Computed values

When tetragonal Sr₂HfZrS₂O₄ (I4/m) is calculated with r2SCAN (remark: doubtful: it includes the strain energy of another functional's geometry), the ΔE_f is -3.02 eV per atom. When Bi2O2Se (I4/mmm) (+0.8% biaxial strain in the (110) plane) is calculated with RPBE, the strain energy per atom is 1.081 meV/atom and the mean in-plane normal stress in the tension-positive convention is 1.016 GPa. We ran PBE on monoclinic InGa₂Al₂Sb₅ (Cm) and found that its volume is 31.3 Å³/atom. We ran LDA on tetragonal Na₂Pb₂Cl₃I₃ (P4̄m2) (at 1 gigapascals) and found that its harmonic average of the effective mass of holes over crystal directions is 0.464 m₀. We ran LDA on CuIn2Al3O8 (Cm) and found that its density of states within about 0.4 eV of the Fermi energy is 0.111 states/eV per atom and its largest atomic spin magnetic moment is 0.058 μB. When HfVN2 (Pmmm) (-1.5% biaxial strain in the (001) plane) is calculated with PBE, the calculated electronic band gap is 0.00 eV. We ran PBE on hexagonal Li₂ZrMoO₄ (P6̄m2) ((0001) biaxial strain, ε = +1.5%) and found that its calculated electronic band gap is 0.00 eV. When a two-dimensional crystal of vanadia (-1.2% uniaxial strain along the shortest lattice vector) is calculated with PBE, the strain energy per atom is 0.764 meV/atom and the in-plane uniaxial stress (+ tensile, − compressive) is -0.641 N/m. When Na2LiNi3O6 (P-1) (-1.5% biaxial strain in the (010) plane) is calculated with r2SCAN, the magnetic moment per atom is 0.25 Bohr magnetons per atom. We ran PBE+D3 on BiSb (F-43m) and found that its density of states within about 0.2 eV of the Fermi energy is 0.509 states/eV per atom and its total-energy difference E − E_R3m is 314.3 meV/atom. When monoclinic ordered WS₀.₂₅Se₁.₇₅ (Cm) is calculated with r2SCAN+rVV10, the calculated electronic band gap is 1.08 eV. We ran PET-MAD-S 1.6 (machine-learned potential) on trigonal ordered Sc₀.₅In₀.₅N (P3̄m1) (uniaxial strain ε = -1.2% along [0001]) and found that its volume is 11.8 Å³/atom. We ran r2SCAN on hcp Zn (P63/mmc) and found that its density of states within about 0.2 eV of the Fermi energy is 0.175 states/eV per atom and its ⟨v_F⟩ is 14.96 10⁵ m/s. We ran rSCAN on Na2Ba6BiSbO12 (R-3) and found that its calculated electronic band gap is 2.27 eV. We ran PBE on tetragonal RbNaHI (P4mm) (uniaxial strain ε = -1% along [001]) and found that its strain averaged over the two transverse directions is 0.153 %. When Hf5MoC4 (P-3m1) is calculated with LAK, the calculated electronic band gap is 0.00 eV. We ran PBEsol+D3(BJ) on hexagonal zinc germanium nitride (P6̄m2) (remark: doubtful) and found that its density of states within about 0.2 eV of the Fermi energy is 0.316 states/eV per atom. We ran PBEsol on Sb2SeTe2 (C2/m) (+1.5% biaxial strain in the (001) plane, other dimensions held) (remark: doubtful: the gap is so narrow that the bands may be crossed or inverted) and found that its calculated electronic band gap is 0.08 eV. When unstrained Sb2SeTe2 (R-3m) is measured, the band gap is 0.34 eV (296 K, optical transmission). When cubic WGeO₄ (P2₁3) is calculated with r2SCAN, the ΔE_f is -1.89 eV per atom. We ran revPBE on orthorhombic TiW (Cmmm) and found that its volume is 16.4 Å³/atom. We ran PET-OMat-S (machine-learned potential) on spinel hafnium(IV) nitride and found that its B_0 is 210 GPa. In experiments on Hf3N4 (I-43d), the bulk modulus is 227 GPa (powder, compression measurements). When trigonal Cd₃Be₃S₅Se (P3m1) (uniaxial strain ε = -1% along [0001]) is calculated with PBEsol, the harmonic average of the effective mass of holes over crystal directions is 0.555 m₀, the strain energy per atom is 0.863 meV/atom and the uniaxial stress σ (positive in tension) is -1.282 GPa. When rhombohedral Ti₄MoN₅ (R3̄m) (uniaxial strain ε = +1.5% along [0001]) is calculated with r2SCAN, the calculated electronic band gap is 0.00 eV. When monoclinic AuAl₂Bi₂ (C2/c) (uniaxial strain ε = +1% along [001]) is calculated with PBE, the density of states within about 0.2 eV of the Fermi energy is 0.362 states/eV per atom.